First-principles data

r2SCAN+U run on Rh2O3(II)-type ferric oxide(100), O-terminated, with Fe beneath, from the bulk band edges finished: IP = 6.11 eV; vs experiment: Fe2O3 (hematite (alpha, corundum type), R-3c): ionisation energy 6.6 eV (film, photoelectron spectroscopy)